SmMn2Ge2 [P21/m] / r²SCAN (remark: 4f moments left out) / highest magnetic moment on any atom 3.88 μ_B / J_s 0.00 T / magnitude of the spin polarization at the Fermi level 0.00 % / FM stabilisation energy against the most favourable competing order -104.6 meV per magnetic atom [measured: SmMn2Ge2 (I4/mmm): net moment 0.74 μB/atom (roughly, at 2 K, by vibrating-sample magnetometry, on a single crystal)]
FeSi [P4/mmm, #123] / r²SCAN (remark: the magnetic order is undecided) / highest magnetic moment on any atom 2.98 μ_B / J_s 0.00 T / magnitude of the spin polarization at the Fermi level 0.00 % / FM stabilisation energy against the most favourable competing order -0.4 meV per magnetic atom [measured: FeSi (phase not stated): saturation moment per atom 0.1 μB (5 K, disordered alloy, per Fe atom, magnetisation measurements)]
Mn2WO7 [P21/c, #14] / r2SCAN+U+rVV10 / highest magnetic moment on any atom 2.57 μ_B / J_s 0.00 T / FM stabilisation energy against the most favourable competing order -10 meV per magnetic atom
MnScTiO5 [P21/c, #14] / r2SCAN+U / highest magnetic moment on any atom 3.29 μ_B / J_s 0.00 T / FM stabilisation energy against the most favourable competing order -4 meV per magnetic atom
LaAuRuO4 [Pmc21, #26] / r²SCAN / highest magnetic moment on any atom 1.38 μ_B / FM stabilisation energy against the most favourable competing order -97 meV per magnetic atom
MnCoAs [F-43m, #216] / r²SCAN / highest magnetic moment on any atom 3.46 μ_B / J_s 0.82 T / magnitude of the spin polarization at the Fermi level 98 % / FM stabilisation energy against the most favourable competing order 106 meV per magnetic atom
BiCrGeO5 [C2/c, #15] / r2SCAN+U+rVV10 / highest magnetic moment on any atom 2.34 μ_B / J_s 0.00 T / FM stabilisation energy against the most favourable competing order -9 meV per magnetic atom
BiScIrO6 [P21/c, #14] / r2SCAN+rVV10 / highest magnetic moment on any atom 0.89 μ_B / J_s 0.00 T / FM stabilisation energy against the most favourable competing order -156 meV per magnetic atom
NbMnAuSnSi [Cmc21, #36] / r²SCAN (remark: the magnetic order is undecided) / highest magnetic moment on any atom 3.88 μ_B / J_s 0.49 T / magnitude of the spin polarization at the Fermi level 40 % / FM stabilisation energy against the most favourable competing order 1 meV per magnetic atom
Sc2B [R-3m, #166] / r²SCAN / highest magnetic moment on any atom 0.05 μ_B / J_s 0.00 T / FM stabilisation energy against the most favourable competing order -14 meV per magnetic atom
Nb3Fe2Co4Al3 [P-3m1, #164] / GGA-PBEsol / highest magnetic moment on any atom 0.82 μ_B / J_s 0.31 T / magnitude of the spin polarization at the Fermi level 99 % / FM stabilisation energy against the most favourable competing order 20 meV per magnetic atom
FeMoO4 [I41md, #109] / r2SCAN+U / highest magnetic moment on any atom 3.97 μ_B / J_s 0.00 T / FM stabilisation energy against the most favourable competing order -105 meV per magnetic atom
Na2AgSiO4 [P4/nmm] / r²SCAN / highest magnetic moment on any atom 0.35 μ_B / J_s 0.00 T / FM stabilisation energy against the most favourable competing order -55 meV per magnetic atom
Fe4Sb [I4/mmm, #139] / r²SCAN / highest magnetic moment on any atom 2.96 μ_B / J_s 1.84 T / magnitude of the spin polarization at the Fermi level 35 % / FM stabilisation energy against the most favourable competing order 32 meV per magnetic atom
GeRu2O5 [P-1, #2] / r²SCAN (remark: the magnetic order is undecided) / highest magnetic moment on any atom 0.74 μ_B / J_s 0.26 T / magnitude of the spin polarization at the Fermi level 100 % / FM stabilisation energy against the most favourable competing order 1 meV per magnetic atom
Fe5GeO8 [F-43m] / r²SCAN / highest magnetic moment on any atom 3.53 μ_B / J_s 0.95 T / FM stabilisation energy against the most favourable competing order -141 meV per magnetic atom
Cu4Fe2O5 [Pc, #7] / r2SCANh / highest magnetic moment on any atom 3.65 μ_B / J_s 0.00 T / FM stabilisation energy against the most favourable competing order -179 meV per magnetic atom
Ta2Cr2C3 [R-3m] / r²SCAN / highest magnetic moment on any atom 1.99 μ_B / J_s 0.00 T / magnitude of the spin polarization at the Fermi level 0.00 % / FM stabilisation energy against the most favourable competing order -129 meV per magnetic atom
CrOsO4 [P2/c, #13] / r2SCAN+U / highest magnetic moment on any atom 2.30 μ_B / J_s 0.00 T
Ag2MnCO2F6 [P-1, #2] / r²SCAN (remark: the magnetic order is undecided) / highest magnetic moment on any atom 2.45 μ_B / J_s 0.19 T / FM stabilisation energy against the most favourable competing order -2 meV per magnetic atom
Sr11Ru10O33 [P-1, #2] / r²SCAN / highest magnetic moment on any atom 1.24 μ_B / J_s 0.00 T / FM stabilisation energy against the most favourable competing order -5 meV per magnetic atom
Cu2MnSnO4 [P2/m, #10] / r2SCAN+U / highest magnetic moment on any atom 4.25 μ_B / J_s 0.00 T / FM stabilisation energy against the most favourable competing order -5 meV per magnetic atom
KCaLaGd2Y2O5Cl6 [Cm, #8] / r²SCAN / highest magnetic moment on any atom 6.87 μ_B / J_s 0.00 T / FM stabilisation energy against the most favourable competing order -33 meV per magnetic atom
CoTi2Te5 [C2/m, #12] / r2SCAN+rVV10 (remark: the magnetic order is undecided) / highest magnetic moment on any atom 1.22 μ_B / J_s 0.03 T / magnitude of the spin polarization at the Fermi level 7 % / FM stabilisation energy against the most favourable competing order 0.0 meV per magnetic atom
Ni2CoO3 [P63/mmc, #194] / r2SCAN+U / highest magnetic moment on any atom 2.58 μ_B / J_s 0.00 T / FM stabilisation energy against the most favourable competing order -86 meV per magnetic atom
LiFeAsO4 [C2221] / r2SCAN+U / highest magnetic moment on any atom 3.35 μ_B / J_s 0.00 T / FM stabilisation energy against the most favourable competing order -2 meV per magnetic atom
NiAl2GeO6 [R3, #146] / r²SCAN (remark: the magnetic order is undecided) / highest magnetic moment on any atom 1.64 μ_B / J_s 0.26 T / FM stabilisation energy against the most favourable competing order 0.0 meV per magnetic atom
ZrTiCr2As2 [Pmc21, #26] / r²SCAN / highest magnetic moment on any atom 2.80 μ_B / J_s 0.01 T / magnitude of the spin polarization at the Fermi level 19 % / FM stabilisation energy against the most favourable competing order -212 meV per magnetic atom
Co2Al2S5 [C2, #5] / r²SCAN (remark: the magnetic order is undecided) / highest magnetic moment on any atom 2.37 μ_B / J_s 0.19 T / FM stabilisation energy against the most favourable competing order -89 meV per magnetic atom
La2FeNiSi2 [P4/nmm, #129] / r²SCAN / highest magnetic moment on any atom 2.35 μ_B / J_s 0.00 T / magnitude of the spin polarization at the Fermi level 0.00 % / FM stabilisation energy against the most favourable competing order -124 meV per magnetic atom
ZrVZn [Pmma, #51] / r²SCAN / highest magnetic moment on any atom 1.24 μ_B / J_s 0.00 T / magnitude of the spin polarization at the Fermi level 0.00 %
Ba2TiVO6 [I41/amd, #141] / r²SCAN / highest magnetic moment on any atom 0.81 μ_B / J_s 0.09 T / FM stabilisation energy against the most favourable competing order 2 meV per magnetic atom